DFT results

- Sc2InYB2N6 (Cm): PBEsol formation energy -0.96 eV/atom
- VGaO4 (Cmcm): r²SCAN+D3(BJ) static k value 10.2
- ordered Mg0.75Cd0.25Te (P-43m), -1% uniaxial strain along [111]: DD-r²SCANH theoretical energy gap 3.15 eV; vs experiment: Mg0.75Cd0.25Te (alloy, F-43m): band gap = 2.8 eV (film)
- Al3CuRhPt (I4/mmm): HSE06 formation energy -0.89 eV/atom
- PdAu2In2 (P-3m1): HSE06 theoretical energy gap 0.00 eV
- BiSI (P3m1): PET-OMat-S+D3(BJ) (machine-learned potential) mean atomic volume 31.8 Å³ per atom; vs experiment: BiSI (Pnma): volume = 29.62 Å³/atom (diffraction)
- B5PAsSb3 (R3m), +1.5% biaxial strain in the (10-10) plane, other dimensions held: HSE06 theoretical energy gap 1.01 eV
- AlGa4InSb6 (P3m1), -4.5% uniaxial strain along [11-20]: r2SCAN average transverse strain 1.139 %
- Pd2Co3Fe (P2/m): r2SCAN electronic density of states near the Fermi level (within about 0.2 eV) 0.708 states/eV per atom, degree of spin polarisation around E_F -65.31 %, maximum site-projected spin moment 3.049 μB
- Al2Hf4CF (P-3m1): HSE06 theoretical energy gap 0.00 eV
- LaCaNaF6 (P3), -3% biaxial strain in the (0001) plane, other dimensions held: PBEsol strain energy 13.36 meV atom⁻¹, average in-plane stress (tensile positive) -5.806 GPa
- Ta2Nb2VN5 (P-6m2): r2SCAN formation energy -1.30 eV/atom
- ordered Ga0.8Al0.2Sb0.6As0.4 (Imm2): PBEsol G_Hill 34.00 GPa, Hill Young's modulus E_H 85.07 GPa, Poisson's ratio from the Hill-averaged bulk and shear moduli 0.251, empirically estimated Vickers hardness 5.134 GPa, longitudinal sound velocity v_l (polycrystalline) 4.436 km/s, isotropic aggregate V_S 2.557 km/s
- PdZrSi (P-6m2): HSE06 mean atomic volume 16.5 Å³ per atom
- AgYBaS2Se (Cmcm): r2SCAN (remark: without LO-TO splitting) highest Γ-point phonon frequency 274 1/cm
- CdPb4STe4 (R3m), +3.6% shear strain between [11-20] and [1-100]: HSE12s+SOC theoretical energy gap 0.47 eV
- ordered In0.5Al0.5P0.5Sb0.5 (Pmc21): HISS+SOC (remark: doubtful) CBM effective mass 0.25 m_e
- Pt6ScY2Ca3 (C2): HSE06 theoretical energy gap 0.00 eV
- CaSiO2S (P4mm): MACE-MPA-0 (machine-learned potential) G_Hill 74.65 GPa, Hill Young's modulus E_H 187.7 GPa, elastic stiffness constant C11 224.7 GPa, elastic stiffness constant C12 121.6 GPa, elastic stiffness constant C13 75.23 GPa, elastic stiffness constant C33 183.8 GPa
- Si2Al (P4/mmm), on the lattice of Ga2Al: r2SCAN mean nearest-neighbour distance 2.624 Å, ⟨d⟩ from the Si site to its 9 NNs 2.807 Å
- TiTaGe (I4/mmm): HSE06 electronic density of states near the Fermi level (within about 0.2 eV) 0.389 states/eV per atom
- Sc2Ba2O5 (P4/mmm), at 3 GPa: TASK theoretical energy gap 3.05 eV
- Mg3Ba2Ge (R-3m): AM05 mean atomic volume 29.1 Å³ per atom
- IrCoLaGe2 (I-4m2): r2SCAN formation energy -0.68 eV/atom
- Ag2CdGeTe2Se2 (C2): r²SCAN+SOC (remark: doubtful: it includes the strain energy of another functional's geometry) formation energy referenced to the I-42m phases of Ag2CdGeTe4 and Ag2CdGeSe4 5.961 meV atom⁻¹
- SrPt5 (P6/mmm): PET-OMat-S (machine-learned potential) mean atomic volume 19.1 Å³ per atom; vs experiment: volume = 18.35 Å³/atom (diffraction)
- ZrTiPt2Si2 (P-4m2): r2SCAN unit-cell edge length a 4.235 Å, cell parameter along the c axis 5.995 Å, density 9.042 g/cm^3, mean nearest-neighbour distance 2.580 Å, minimum first-shell distance around Pt 2.551 Å, longest Pt–X distance (X = first-shell neighbor) 2.639 Å
- SnPtPd2 (P4/mmm), -4.5% biaxial strain in the (001) plane: r2SCAN unit-cell edge length a 3.811 Å, cell parameter along the c axis 4.257 Å, density 14.14 g/cm^3, mean nearest-neighbour distance 2.695 Å, minimum first-shell distance around Pd 2.695 Å, longest Pd–X distance (X = first-shell neighbor) 2.857 Å
- double perovskite NbAlSr2O6, +0.8% uniaxial strain along [110]: r2SCAN lowest Γ-point phonon frequency excluding acoustic modes (imaginary reported as negative) 33.11 1/cm, one-third of the trace of the high-frequency dielectric tensor 4.237, orientationally averaged refractive index in the long-wavelength limit 2.058
- ordered Sc0.25In0.25Al0.5N (R3m): PET-OMat-S (machine-learned potential) mean atomic volume 10.3 Å³ per atom
- ZnNa2SiS2Se2 (Fmm2): PET-OMAD-S (machine-learned potential) mean atomic volume 24.0 Å³ per atom
- Nb2TaN3 (Imm2): SevenNet-l3i5+D3(BJ) (machine-learned potential) mean atomic volume 10.7 Å³ per atom